First-principles data

Calculations on La4Ag2O (space group #139) with HSE06 hybrid DFT yield a calculated band gap of 0.00 eV. Calculations on w-BN (space group P63mc) with rVV10 yield a volume of 6.0 Å³ per atom. Experiment gives BN (F-43m) a volume of 5.91 Å³/atom (diffraction). Calculations on ordered CuAlSe0.5S0.5Te (space group #5) (-1.5% axial strain in the [010] direction) with r2SCAN meta-GGA yield a longest distance from Te to its first shell of neighbours of 2.596 Å and a mean transverse strain of 0.544 %. Calculations on La2NiCu (space group #38) with DFT-LDA yield a density of states within about 0.2 eV of the Fermi level of 0.988 states/eV per atom and a mean Fermi velocity of 2.839 10⁵ m/s. Calculations on CoNbO3 (space group #148) with HSE06 hybrid DFT yield a calculated smallest direct gap of 1.775 eV and a largest spin moment on one atom of 2.451 μB. Calculations on ordered PtTa0.75Nb0.25 (space group #139) (using the Pt4NbV3 cell parameters) with r2SCAN meta-GGA (remark: without LO-TO splitting) yield a top optical phonon of 281 cm⁻¹. Calculations on FrOsF6 (space group #166) with optB86b-vdW+SOC yield a net moment of 0.35 μB per atom. With HSE06 hybrid DFT, we obtain for KZnP (space group P63/mmc) an energy of formation of -0.52 eV per atom. With MACE-MPA-0 (machine-learned potential), we obtain for Mg2YPt2 (space group #139) a lowest optical phonon at the zone centre (negative if imaginary) of 76.07 cm⁻¹. Calculations on VSSe (space group #156) with HSE06+D3(BJ) yield a net moment of 0.33 μB per atom. Calculations on SrAg2S2 (space group P-3m1) with DFT (PBEsol) yield a volume of 21.3 Å³ per atom. Calculations on Ga2Se2Te (space group #109) ((110) plane strained biaxially by -4.5%) with r2SCAN meta-GGA yield a volume of 27.5 Å³ per atom. Experiment gives unstrained Ga2Se2Te (I41md) a volume of 28.26 Å³/atom (diffraction).